* ordered GeS$_{0.5}$Se$_{0.5}$ in Pmn2$_1$: SCAN (remark: doubtful: it includes the strain energy of another functional's geometry) formation enthalpy -0.22 eV/atom
* ZnSn$_3$O$_4$ in P$\bar{1}$: PBEsol formation enthalpy -1.29 eV/atom
* 2H-SnS2 in P-3m1, sheet, 1 layer: revTPSS (remark: doubtful: it includes the strain energy of another functional's geometry) formation enthalpy -0.50 eV/atom
* BO$_2$N in Pmm2: SevenNet-0+D3(BJ) (machine-learned potential) formation enthalpy -0.76 eV/atom
* NbTaYLaO$_8$ in P2: MACE-MPA-0 (machine-learned potential) formation enthalpy -3.34 eV/atom
* VTa$_2$C$_3$ in Immm: PBE formation enthalpy -0.58 eV/atom
* Ni2PAs in C2/m: PET-OMat-S (machine-learned potential) formation enthalpy -0.36 eV/atom
* HgCdSb$_2$S$_4$Cl$_2$ in Pmn2$_1$: PET-OMat-S+D3(BJ) (machine-learned potential) formation enthalpy -0.63 eV/atom
* Nb$_4$Si$_3$C in Pm$\bar{3}$m: PET-OMAD-S (machine-learned potential) formation enthalpy -0.11 eV/atom
* C49 TiSi2 in Cmcm: PBEsol formation enthalpy -0.66 eV/atom; vs expt.: TiSi2 (Fddd): formation enthalpy = -171 kJ/mol (solute-solvent drop calorimetry)
* ordered Ge$_{1.5}$Si$_{1.5}$N$_4$ in Imm2: PBE (remark: doubtful) formation enthalpy -0.36 eV/atom
* monoclinic AlCl3 in C2/m: r²SCAN+rVV10 (remark: doubtful: it includes the strain energy of another functional's geometry) formation enthalpy -1.84 eV/atom; vs expt.: formation enthalpy = -704.2 kJ/mol (298.15 K)